First-principles data

[optB86b-vdW] C15 Zn2Mg: calculated VBM–CBM gap = 0.0 eV [experiment: Zn2Mg (phase not stated): band gap = 0 eV (metallic, no gap)]
[LDA] delafossite PdCoO2 (R-3m), +1.5% uniaxial strain along [1-100], other dimensions held: calculated VBM–CBM gap = 0.0 eV [experiment: unstrained PdCoO2 (R-3m): band gap = 0 eV (a metal, no gap)]
[DD-r2SCANH] InAl3P4 (R3m), on the lattice of InAl3As4: calculated VBM–CBM gap = 2.4 eV
[rSCAN] ordered Ge0.25Si0.75 (No. 115): calculated VBM–CBM gap = 0.5 eV
[HSE12s] Mo (Im-3m): calculated VBM–CBM gap = 0.0 eV [experiment: band gap = 0 eV (a metal, no gap)]
[r2SCANh] BeCsBrCl2 (No. 9), -1.2% uniaxial strain along [100]: calculated VBM–CBM gap = 6.5 eV
[r2SCAN] LaIrGa3 intermetallic (No. 42): calculated VBM–CBM gap = 0.0 eV
[DD-RSH-CAM] ordered Mg0.75Zn0.25O (No. 47): calculated VBM–CBM gap = 6.7 eV
[HSE06] In4GaP2Sb3 (R3m), +0.8% biaxial strain in the (0001) plane: calculated VBM–CBM gap = 0.0 eV
[PBEsol] molybdenum oxide (Mo2O3) (No. 167), +0.5% uniaxial strain along [11-20]: calculated VBM–CBM gap = 0.0 eV
[HSE06] rubidium sodium zinc phosphide (RbNaZn2P2) (No. 99): calculated VBM–CBM gap = 1.2 eV
[r2SCAN] strontium scandium oxide (Sr2Sc2O5) (No. 12): calculated VBM–CBM gap = 4.1 eV